Simulation summary

Task: estimate the GGA-PBEsol result for T′-La2CuO4 [I4/mmm].
Answer: theoretical band gap 0.00 eV

Experiment gives Sr (Fm-3m) a band gap of 0 eV (a metal, no gap).
Q: What does PBEsol+D3(BJ) give for Sr (strontium) [No. 229]?
A: The theoretical band gap is 0.00 eV.

Q: What does HSE give for SrCoAl2 [Cmcm]?
A: The theoretical band gap is 0.00 eV.

Task: estimate the r²SCAN result for PtCoTi6 [No. 139] (+1% biaxial strain in the (001) plane).
Answer: theoretical band gap 0.00 eV

Experimentally, unstrained ZnCN2 (I-42d) has a band gap of 4.32 eV (indirect gap).
Q: What does HSE give for ZnCN2 (zinc cyanamide) [No. 166] (+2% uniaxial strain along [1-100])?
A: The theoretical band gap is 3.31 eV.

Q: What does B3LYP give for CsTiSe2 [C2/c]?
A: The theoretical band gap is 2.14 eV.

Task: estimate the B3PW91 result for ZnCdSbN3 [Cm].
Answer: theoretical band gap 1.28 eV

Task: estimate the GGA-PBEsol result for Al7P2Bi3Sb2 [No. 8] (remark: doubtful: the gap is so narrow that the bands may be crossed or inverted).
Answer: theoretical band gap 0.09 eV

Q: What does GW (G0W0@r2SCAN) give for tetragonal calcium tungstate?
A: The theoretical band gap is 6.33 eV.

Task: estimate the HSE result for AuAsO2 [No. 12].
Answer: theoretical band gap 1.85 eV

Task: estimate the AM05 result for NiGeO2 [P1] (at 4 GPa).
Answer: theoretical band gap 0.00 eV

Task: estimate the r2SCAN+D3(BJ)-ATM result for YCa2Se3 [No. 164] (on the lattice of Ca2YS3).
Answer: theoretical band gap 0.00 eV

Task: estimate the AM05 result for CuLi4Br5 [No. 160].
Answer: theoretical band gap 2.03 eV

Q: What does HSE12s give for ordered In0.75Ga0.25P0.25Sb0.75 [No. 6] (on the lattice of In3GaAsSb3)?
A: The theoretical band gap is 0.16 eV.

Task: estimate the GGA-PBEsol result for YSbSe3 [No. 9] (on the lattice of BiSbSe3).
Answer: theoretical band gap 0.41 eV

Q: What does sX-LDA give for ZnBa2O3 [No. 164]?
A: The theoretical band gap is 3.20 eV.